r2SCAN gives chalcopyrite NaPN2 an elastic shear modulus of 93 GPa and an elastic modulus of 229 GPa.
r2SCAN gives Fe3Co3Si2 in R3m an elastic shear modulus of 126 GPa and an elastic modulus of 322 GPa.
r2SCAN gives Ti5Si2C3 MAX phase an elastic shear modulus of 142 GPa and an elastic modulus of 340 GPa.
r2SCAN predicts that Pr2CuSi in P21/m has an elastic shear modulus of 27 GPa and an elastic modulus of 70 GPa.
r2SCAN predicts that Mn3Co3Ga2 in P-4m2 has an elastic shear modulus of 89 GPa and an elastic modulus of 222 GPa.
Experimentally, Sc2O3 (Ia-3) has a shear modulus of 90.5 GPa (on a polycrystal) and a Young's modulus of 225 GPa (ceramic). r2SCAN predicts that B-type Sc2O3 in C2/m has an elastic shear modulus of 85 GPa and an elastic modulus of 221 GPa.
r2SCAN predicts that CeBN in Cmcm has an elastic shear modulus of 116 GPa and an elastic modulus of 279 GPa.
r2SCAN+rVV10 gives Y6CoBi2 in Imm2 an elastic shear modulus of 35 GPa and an elastic modulus of 87 GPa.
r2SCAN predicts that Hf2NbMn3 in P63/mmc has an elastic shear modulus of 66 GPa and an elastic modulus of 163 GPa.
PBEsol predicts that Ga3O3N in R-3m has an elastic shear modulus of 101 GPa and an elastic modulus of 260 GPa.
r2SCAN gives YFe2SiC in Cmcm an elastic shear modulus of 83 GPa and an elastic modulus of 208 GPa.
r2SCAN+rVV10 gives Sc2TaCo3 in Cmmm an elastic shear modulus of 83 GPa and an elastic modulus of 209 GPa.
r2SCAN+rVV10 predicts that PbY2Te4 in P2/m has an elastic shear modulus of 24 GPa and an elastic modulus of 59 GPa.
r2SCAN+rVV10 gives Cs2AgBiCl6 double perovskite in Fm-3m an elastic shear modulus of 12 GPa and an elastic modulus of 32 GPa.
r2SCAN gives Mn3Al2Ge in C2/m an elastic shear modulus of 78 GPa and an elastic modulus of 188 GPa.
r2SCAN predicts that Zr2ZnN in Cmcm has an elastic shear modulus of 93 GPa and an elastic modulus of 232 GPa.
r2SCAN gives SrRh6Si4 in P-6m2 an elastic shear modulus of 93 GPa and an elastic modulus of 241 GPa.
r2SCAN predicts that spinel MgSc2Se4 in Fd-3m has an elastic shear modulus of 23 GPa and an elastic modulus of 63 GPa.
r2SCAN gives CoFeS4 in P21/c an elastic shear modulus of 98 GPa and an elastic modulus of 235 GPa.
r2SCAN+rVV10 predicts that CdPb2As2 in R-3m has an elastic shear modulus of 19 GPa and an elastic modulus of 50 GPa.
r2SCAN predicts that Ag3Te2 in P-421m has an elastic shear modulus of 9 GPa and an elastic modulus of 25 GPa.
r2SCAN+rVV10 gives Rb2CuTaTe4 in Fddd an elastic shear modulus of 6 GPa and an elastic modulus of 16 GPa.
PBEsol predicts that Ti2ZnN MAX phase has an elastic shear modulus of 99 GPa and an elastic modulus of 244 GPa.
r2SCAN gives ZnGa3ON3 in P1 an elastic shear modulus of 91 GPa and an elastic modulus of 235 GPa.
r2SCAN gives BaPd2Al5 in Immm an elastic shear modulus of 48 GPa and an elastic modulus of 118 GPa.
r2SCAN predicts that KScGe2O6 in C2/c has an elastic shear modulus of 55 GPa and an elastic modulus of 140 GPa.
r2SCAN predicts that Au6Zn8Sn in R-3 has an elastic shear modulus of 24 GPa and an elastic modulus of 66 GPa.
r2SCAN predicts that Sc2GaC MAX phase has an elastic shear modulus of 56 GPa and an elastic modulus of 139 GPa.
r2SCAN gives MgAu4In in Cmmm an elastic shear modulus of 18 GPa and an elastic modulus of 52 GPa.
r2SCAN predicts that ordered VW0.5Mo0.5 in Fm-3m has an elastic shear modulus of 63 GPa and an elastic modulus of 175 GPa.
r2SCAN gives BeHgGe2As4 in I-4 an elastic shear modulus of 42 GPa and an elastic modulus of 105 GPa.
r2SCAN+U predicts that PtVO3 in P-1 has an elastic shear modulus of 66 GPa and an elastic modulus of 173 GPa.